First-principles data

Within PBE, the (110) face of RuNiGe2 in P4/mmm, no. 123 (d_slab = 6.5 Å) is found to have a work function φ of 4.6 eV.
Within PBEsol, the (110) face of body-centered cubic Nb (d_slab = 9.4 Å) is found to have a work function φ of 4.6 eV. Experimentally, it has a work function of 4.63 eV ((110) face).
Within PBEsol, a (100) film of CrO2 (about 9 Å thick, with Se for the outermost O) is found to have a work function φ of 5.4 eV.
The (0001) face of Tl3Pb in P63/mmc, no. 194 (d_slab = 5.6 Å) was studied in rev-vdW-DF2, where its work function φ equals 4.1 eV.
Within PBEsol, the (11-20) face of PdPtF6 in R-3, no. 148 (d_slab = 13.2 Å) is found to have a work function φ of 7.9 eV.
The (11-20) face of NbVCO in R3m, no. 160 (d_slab = 9.1 Å) was studied in r2SCAN, where its work function φ equals 3.7 eV.
The (100) face of WMo5 in P2/m, no. 10 (d_slab = 5.4 Å) was studied in PBEsol, where its work function φ equals 4.1 eV.
Within PBEsol, the (001) face of Mg3Ru2 in P4132, no. 213 (d_slab = 7.0 Å) is found to have a work function φ of 3.9 eV.
Within r2SCAN+rVV10, a 2D form of HfPtS2Te2 in Pm, no. 6 (2-layer) (remark: doubtful) is found to have a work function φ of 5.5 eV.
The (001) surface of ScZr2C3 in I4/mmm (20.8 Å film) was studied in PBE, where its work function φ equals 4.5 eV.
The (110) face of Li2AuGa in F-43m, no. 216 (d_slab = 6.5 Å) was studied in LDA, where its work function φ equals 3.7 eV.
A (110) surface slab of RuFe (about 8 Å thick, with osmium in place of the outermost ruthenium) was studied in LDA, where its work function φ equals 4.8 eV.
Within PBEsol, the (0001) face of Co3Ru in P63/mmc, no. 194 (d_slab = 8.0 Å) is found to have a work function φ of 5.1 eV.
A 2D form of SnGeBi4Se8 in Cm, no. 8 (2-layer) was studied in revTPSS (remark: doubtful), where its work function φ equals 5.6 eV.
A (100) film of Pt2GeSi (about 7 Å thick (on the ordered crystal's own axes), with Pb for the outermost Ge) was studied in LDA, where its work function φ equals 4.7 eV.
The (001) face of CoNiGeSi in P21/m, no. 11 (d_slab = 17.5 Å) was studied in LDA, where its work function φ equals 4.8 eV.
Within PBEsol, a (110) surface slab of LiAg (about 11 Å thick, with manganese in place of the outermost lithium) is found to have a work function φ of 4.1 eV.
The (110) face of FeNi3B2 in Fmm2, no. 42 (d_slab = 3.6 Å) was studied in PBE, where its work function φ equals 4.5 eV.
The (100) face of Ca2CuO2Cl2 in I4/mmm, no. 139 (d_slab = 7.7 Å) was studied in r2SCAN, where its work function φ equals 5.0 eV.
The (010) face of HfTa3 in Cmmm, no. 65 (d_slab = 7.1 Å) was studied in PBEsol, where its work function φ equals 4.6 eV.
Within PBEsol, the (101) face of PtCuAl4 in P4/mmm, no. 123 (d_slab = 10.1 Å) is found to have a work function φ of 4.1 eV.
The (010) face of TaNb3O8 in Cmmm, no. 65 (d_slab = 7.0 Å) was studied in PBE, where its work function φ equals 3.9 eV.
Within r2SCAN, the (010) face of Zr2SiGe in P21/m, no. 11 (d_slab = 5.8 Å) is found to have a work function φ of 3.7 eV.
The (11-20) face of SnSi3C4 in P3m1, no. 156 (d_slab = 4.8 Å) was studied in PBEsol, where its work function φ equals 5.0 eV.